Fe2CoNi (P3m1) / MACE-MPA-0 (machine-learned potential) / c44 40.99 GPa / ν_VRH 0.362 / aggregate compressional wave velocity VP 5.244 km/s / transverse wave speed cT in a polycrystalline solid 2.437 km/s / elastic Debye temperature θD 360.7 K
HgGaSn2O6 (R3) / SevenNet-0 (machine-learned potential) / c44 32.13 GPa / ν_VRH 0.339 / aggregate compressional wave velocity VP 4.667 km/s / transverse wave speed cT in a polycrystalline solid 2.301 km/s / elastic Debye temperature θD 330.0 K
CrTiNbN3 (P3m1) / PET-OMat-S (machine-learned potential) / c44 149.7 GPa / ν_VRH 0.287 / aggregate compressional wave velocity VP 7.839 km/s / transverse wave speed cT in a polycrystalline solid 4.287 km/s / elastic Debye temperature θD 665.3 K
body-centered cubic sodium / GGA-PBEsol / c44 6.32 GPa / ν_VRH 0.340; vs observed: C44 4.2 GPa (300 K), Poisson's ratio 0.315 (bcc, 90 K)
Ga3PAs2 (P3m1) / GFN1-xTB (tight binding) / c44 28.55 GPa / ν_VRH 0.277 / empirically predicted hardness HV 4.821 GPa / aggregate compressional wave velocity VP 4.741 km/s / transverse wave speed cT in a polycrystalline solid 2.635 km/s / elastic Debye temperature θD 305.2 K
Hg5Se2Te3 (I-4m2) / DFT-LDA / c44 19.90 GPa / ν_VRH 0.372 / aggregate compressional wave velocity VP 2.909 km/s / transverse wave speed cT in a polycrystalline solid 1.313 km/s / elastic Debye temperature θD 139.5 K
PtMn3 (Pm-3m), on the lattice of PtNi3 / GGA-PBEsol / c44 243.1 GPa / maximum local spin moment 0.579 μB / ν_VRH 0.226 / aggregate compressional wave velocity VP 6.475 km/s / transverse wave speed cT in a polycrystalline solid 3.854 km/s / elastic Debye temperature θD 560.1 K; vs observed: PtMn3 (Pm-3m): ordered moment 3 μB (for Mn, give or take 0.3, at 77 K, by neutron diffraction, on a powder)
Mo (Im-3m) / DFT-LDA / c44 106.4 GPa; vs observed: C44 110 GPa (bcc, single crystal, 298 K)
Cr3SnO (P-4m2) / PET-OMat-S (machine-learned potential) (remark: doubtful) / c44 33.80 GPa / frequency of the highest optical mode at Γ in the computed cell 361.7 cm-1 / ν_VRH 0.351 / aggregate compressional wave velocity VP 3.840 km/s / transverse wave speed cT in a polycrystalline solid 1.842 km/s / elastic Debye temperature θD 242.4 K
PdNiGeSi (P4mm) / SevenNet-0 (machine-learned potential) / c44 17.28 GPa / ν_VRH 0.440
SnPbSi (P3m1) / PET-MAD-S 1.6 (machine-learned potential) (remark: doubtful: it relaxed to a cell whose proportions differ from the given one's by over 8%) / c44 17.32 GPa / ν_VRH 0.333 / aggregate compressional wave velocity VP 3.313 km/s / transverse wave speed cT in a polycrystalline solid 1.659 km/s / elastic Debye temperature θD 175.1 K
ordered HgSe0.25Te0.75 (P3m1) / PET-OMAD-S (machine-learned potential) / c44 10.01 GPa / ν_VRH 0.369 / aggregate compressional wave velocity VP 2.711 km/s / transverse wave speed cT in a polycrystalline solid 1.236 km/s / elastic Debye temperature θD 129.1 K
Ge3S2Se (P-3m1) / DFT-LDA / c44 77.90 GPa / ν_VRH 0.208 / aggregate compressional wave velocity VP 5.389 km/s / transverse wave speed cT in a polycrystalline solid 3.273 km/s / elastic Debye temperature θD 396.9 K
BaCa2Bi2 (P-3m1) / PET-OMat-S (machine-learned potential) / c44 19.33 GPa
Sn3Ge2Si (P3m1) / PET-OMat-S (machine-learned potential) / c44 23.10 GPa / ν_VRH 0.263 / empirically predicted hardness HV 3.836 GPa / aggregate compressional wave velocity VP 3.990 km/s / transverse wave speed cT in a polycrystalline solid 2.262 km/s / elastic Debye temperature θD 242.3 K
MnFeCo3Ni3 (R-3m) / SevenNet-0 (machine-learned potential) / c44 39.75 GPa / ν_VRH 0.339 / aggregate compressional wave velocity VP 4.688 km/s / transverse wave speed cT in a polycrystalline solid 2.317 km/s / elastic Debye temperature θD 347.1 K
Cd2AsBr (P3m1), on the lattice of Cd2AsI / PET-OMAD-S+D3(BJ) (machine-learned potential) / c44 3.77 GPa / ν_VRH 0.316 / aggregate compressional wave velocity VP 2.434 km/s / transverse wave speed cT in a polycrystalline solid 1.262 km/s / elastic Debye temperature θD 133.7 K
BaCd2PAs (P4mm), on the lattice of BaCa2PAs / PET-OMat-S+D3(BJ) (machine-learned potential) / c44 5.23 GPa / ν_VRH 0.312 / aggregate compressional wave velocity VP 2.309 km/s / transverse wave speed cT in a polycrystalline solid 1.206 km/s / elastic Debye temperature θD 122.5 K
In3PAs2 (P3m1) / GFN1-xTB (tight binding) / c44 13.78 GPa / ν_VRH 0.373 / empirically predicted hardness HV 2.407 GPa / aggregate compressional wave velocity VP 3.860 km/s / transverse wave speed cT in a polycrystalline solid 1.737 km/s / elastic Debye temperature θD 193.2 K
CuPt-ordered GaP0.5As0.5 / PET-OMat-S+D3(BJ) (machine-learned potential) / c44 38.96 GPa / ν_VRH 0.254 / empirically predicted hardness HV 6.643 GPa / aggregate compressional wave velocity VP 5.307 km/s / transverse wave speed cT in a polycrystalline solid 3.049 km/s / elastic Debye temperature θD 362.5 K
rhodium / GGA-PBE / c44 185.8 GPa / ν_VRH 0.251 / aggregate compressional wave velocity VP 6.167 km/s / transverse wave speed cT in a polycrystalline solid 3.554 km/s / elastic Debye temperature θD 486.9 K; vs observed: C44 184.1 GPa (single crystal, 300 K), Poisson's ratio 0.26 (fcc), longitudinal speed of sound 6190 m/s (fcc, 293 K), transverse speed of sound 3470 m/s, Debye temperature 512 K (compiled low-temperature limit)
CuZn4O5 (I-4m2) / SevenNet-0 (machine-learned potential) / c44 50.52 GPa / ν_VRH 0.394 / aggregate compressional wave velocity VP 5.581 km/s / transverse wave speed cT in a polycrystalline solid 2.333 km/s / elastic Debye temperature θD 340.6 K
ordered Sb2S1.5Te1.5 (R3m) / MACE-MPA-0+D3(BJ) (machine-learned potential) / c44 23.54 GPa / ν_VRH 0.278
Ga3AlN3P (P3m1) / MACE-MPA-0 (machine-learned potential) / c44 57.91 GPa
CuHfN2 (P3m1) / PET-MAD-S 1.6 (machine-learned potential) / c44 32.51 GPa / ν_VRH 0.350 / aggregate compressional wave velocity VP 5.563 km/s / transverse wave speed cT in a polycrystalline solid 2.669 km/s / elastic Debye temperature θD 395.7 K
B2 ruthenium aluminide / r²SCAN / c44 136.7 GPa / ν_VRH 0.275 / aggregate compressional wave velocity VP 6.903 km/s / transverse wave speed cT in a polycrystalline solid 3.845 km/s / elastic Debye temperature θD 538.6 K; vs observed: Poisson's ratio 0.28 (polycrystal, experimental column of Table 8)
anti-Ruddlesden–Popper Ca4As2O / PET-OMAD-S (machine-learned potential) / c44 39.03 GPa / ν_VRH 0.208 / aggregate compressional wave velocity VP 5.755 km/s / transverse wave speed cT in a polycrystalline solid 3.495 km/s / elastic Debye temperature θD 409.7 K
ordered Cd0.5Zn0.5Te (P-4m2) / PET-OMAD-S (machine-learned potential) / c44 24.31 GPa / ν_VRH 0.315 / aggregate compressional wave velocity VP 3.393 km/s / transverse wave speed cT in a polycrystalline solid 1.765 km/s / elastic Debye temperature θD 187.1 K
InAlO3 (R32) / MACE-MPA-0 (machine-learned potential) / c44 79.93 GPa
ZrSSe (P3m1) / PET-OMAD-S+D3(BJ) (machine-learned potential) / c44 21.91 GPa
aluminum / GGA-PBE / c44 35.08 GPa / ν_VRH 0.323 / aggregate compressional wave velocity VP 6.668 km/s / transverse wave speed cT in a polycrystalline solid 3.408 km/s / elastic Debye temperature θD 446.4 K; vs observed: C44 28 GPa (fcc, single crystal, 298 K), Poisson's ratio 0.35 (polycrystal, 295 K), longitudinal speed of sound 6300 m/s (293 K), transverse speed of sound 3.1 km/s (273 K), Debye temperature 375 K
BePbAs2 (R3m) / PET-MAD-S 1.6 (machine-learned potential) / c44 29.59 GPa